MnGa4 (Im-3m): theory against experiment

### Lattice constant a
| source | value | notes |
|---|---|---|
| r2SCAN+D3 | 5.54 Å | calculated |
| DFT (r2SCAN) | 5.572 Å | calculated |
| DFT (LDA) | 5.45 Å | calculated |
| vdW-DF-cx | 5.539 Å | calculated |
| BLYP | 5.717 Å | calculated |
| rVV10 | 5.65 Å | calculated |
| DFT-PBEsol | 5.518 Å | calculated |
| hybrid DFT (HSE06) | 5.658 Å | calculated |
| B3LYP | 5.716 Å | calculated |
| r2SCAN+D4 | 5.543 Å | calculated |
| MS2 | 5.536 Å | calculated |
| r2SCAN+rVV10 | 5.548 Å | calculated |
| HSEsol | 5.576 Å | calculated |
| DFT-PBE | 5.611 Å | calculated |
| expt. | 5.596 Å | cubic PtHg4 type, 300 K, powder X-ray diffraction |

### Band gap
| source | value | notes |
|---|---|---|
| RPBE | 0.00 eV | calculated |
| r2SCAN+rVV10 | 0.00 eV | calculated |
| hybrid DFT (HSE06) | 0.00 eV | calculated |
| DFT (r2SCAN) | 0.00 eV | calculated |
| rSCAN | 0.00 eV | calculated |
| WC | 0.00 eV | calculated |
| TPSS | 0.00 eV | calculated |
| SCAN | 0.00 eV | calculated |
| DFT-PBE | 0.00 eV | calculated |
| DFT-PBEsol | 0.00 eV | calculated |
| TM | 0.00 eV | calculated |
| HISS | 0.00 eV | calculated |
| DFT (LDA) | 0.00 eV | calculated |
| LDA+SOC | 0.00 eV | calculated |
| expt. | 0 eV | a metal, no gap |

### Debye temperature
| source | value | notes |
|---|---|---|
| DFT-PBE | 403 K | calculated |
| BEEF-vdW | 381 K | calculated |
| DFT (r2SCAN) | 409 K | calculated |
| HSE06+D3 | 410 K | calculated |
| optB88-vdW | 393 K | calculated |
| rev-vdW-DF2 | 404 K | calculated |
| revPBE | 394 K | calculated |
| vdW-DF3-opt2 | 407 K | calculated |
| HSEsol | 394 K | calculated |
| DFT (LDA) | 434 K | calculated |
| r2SCANh | 390 K | calculated |
| hybrid DFT (HSE06) | 374 K | calculated |
| vdW-DF-cx | 416 K | calculated |
| DFT-PBEsol | 423 K | calculated |
| expt. | 389 K | cubic PtHg4 type, calorimetric, relaxation calorimetry |